GFN1-xTB (tight binding) predicts that In₆NP₄As (P3m1) has a lowest zone-center optical phonon frequency (negative if imaginary) of 22.43 cm-1.
r2SCAN+D3(BJ) gives BaCu₂Bi₄ (Cmmm) ((010) biaxial strain, ε = +1.6%) a maximum first-shell bond length around copper of 2.560 Å and a perpendicular strain ε⊥ along the (010) normal of -1.549 %.
PBEsol+SOC predicts that BaCoC2O6 (R-3m) (spins alternating (10-10) planes) (remark: doubtful: it includes the strain energy of another functional's geometry) has a total energy with respect to the ferromagnetically initialised solution of -39.15 meV per Co atom.
r²SCAN predicts that Ti₂ZrTaW₄Si₄ (Amm2) has a calculated density of 11.04 g/cm³, a mean nearest-neighbour (NN) spacing of 2.556 Å, a lattice parameter a of 8.685 Å, a b of 5.015 Å, a lattice parameter c of 8.392 Å and a mean bond length between the Ti site and its 15 nearest neighbours of 2.965 Å.
HSE predicts that TiHgS₂ (R-3m) has a calculated band-gap energy of 0.00 eV.
r²SCAN gives LuCdSn₂ (P4/nmm) a calculated density of 9.097 g/cm³, a mean nearest-neighbour (NN) spacing of 3.065 Å, a lattice parameter a of 4.342 Å, a lattice parameter c of 10.16 Å and a mean bond length between the Cd site and its 12 nearest neighbours of 3.184 Å.
GGA-PBEsol gives CoNi5 (P4/mmm) a V/N of 10.4 Å^3/atom.
r2SCAN+D3(BJ) gives 1T-TaS₂ (P-3m1) an electronic DOS in a window of about ±0.4 eV centered on the Fermi energy of 0.459 states/eV per atom and a relative total energy (Fmm2 phase taken as zero) of 10.92 meV per atom.
r²SCAN predicts that Ag₂CdGeS₃Te (Cm) has a V/N of 24.9 Å^3/atom.
GGA-PBEsol predicts that Mg4CoPd2Ag (R-3m) (remark: not the ground state) has an electronic DOS in a window of about ±0.2 eV centered on the Fermi energy of 0.496 states/eV per atom, a near-EF spin polarization of -12.85 % and a maximum site-projected spin moment of 0.757 μB.
r2SCAN+D3(BJ) predicts that NbMoSe₄ (P-3m1) (+1.5% strain applied along the [11-20] axis) has an electronic DOS in a window of about ±0.4 eV centered on the Fermi energy of 0.382 states/eV per atom, an E_strain of 2.168 meV per atom and a σ (uniaxial, tension positive) of 2.168 GPa.
MACE-MPA-0 (machine-learned potential) gives Lu₂Pt₂O₇ (Fd-3m) a V/N of 11.8 Å^3/atom.
HSE06+D3 gives C₁₈H₁₀Cl₂O₂S₂ (P2₁/c) a calculated band-gap energy of 1.95 eV.
GGA-PBEsol gives SrGaSiH (P3m1) (+2.4% (10-10) biaxial strain, out-of-plane dimension fixed) (remark: doubtful: two programs disagree under PBEsol) an electron band mass of 0.24 m_e.
PET-OMat-S (machine-learned potential) gives V₃Nb₂Al (P4/mmm) an E_f of -0.04 eV/atom.
PET-OMat-S (machine-learned potential) predicts that MnSTe (F-43m) has a K0 of 53 GPa.
PET-MAD-S 1.6 (machine-learned potential) gives Li₂MgTiS₄ (I-4) an E_f of -1.55 eV/atom.
r2SCAN+D3(BJ) predicts that C₆H₁₈N₈O₆Te₂ (P-1) has an E_f of -0.48 eV/atom.
In experiments on InN (P63mc), the band gap is 0.7 eV (300 K, direct). HSEsol predicts that B1 InN has a calculated band-gap energy of 0.93 eV.
Experimentally, Mg2Si (Fm-3m) has a volume of 21.34 Å³/atom (diffraction). SOGGA gives anticotunnite Mg₂Si a V/N of 19.3 Å^3/atom.
M06-2X predicts that C52H46O4 (P-1) (at 3 GPa) has a calculated band-gap energy of 4.75 eV.
HSE gives BaAgSbO₄ (P-42c) a photon energy at which the absorption coefficient reaches 10 μm⁻¹ of 4.320 eV, a reflectivity R(λ = 589 nm) of 7.448 %, a n(589 nm) of 1.751, an imaginary part of the refractive index at 589 nm of 0.000, a n(193 nm) of 1.918 and an imaginary part of the refractive index at 193 nm of 0.512.
HSE gives CsGa₆ (Pm-3m) an electronic DOS in a window of about ±0.2 eV centered on the Fermi energy of 0.340 states/eV per atom.
r²SCAN predicts that MnNi3Se2S2 (Cmm2) (on the lattice of CoNi3Se2S2) has a calculated band-gap energy of 0.00 eV.